First-principles data

tetragonal TiSrN2 in P4/nmm, at p = 15 GPa; PBEsol; lattice constant a: 3.759 Å; lattice constant c: 7.335 Å; density: 5.240 g/cm³; mean distance to the nearest neighbour: 2.004 Å; shortest distance from N to its first shell of neighbours: 1.795 Å; longest distance from N to its first shell of neighbours: 1.986 Å; vs experiment: TiSrN2 (P4/nmm) at ambient pressure: a = 3.882, c = 7.701 Å (powder, diffraction)
orthorhombic Ni9PtFeMn in Amm2; PBEsol; net moment: 1.0 μB/atom
Ga6AsSb5 in Cm; r²SCAN; lattice constant a: 15.91 Å; lattice constant b: 4.271 Å; lattice constant c: 10.21 Å; density: 5.490 g/cm³; mean distance to the nearest neighbour: 2.588 Å; β of the conventional cell: 105.9 °
monoclinic GaAlInSb3 in Cm; PET-MAD-S 1.6 (machine-learned potential); bulk modulus: 47 GPa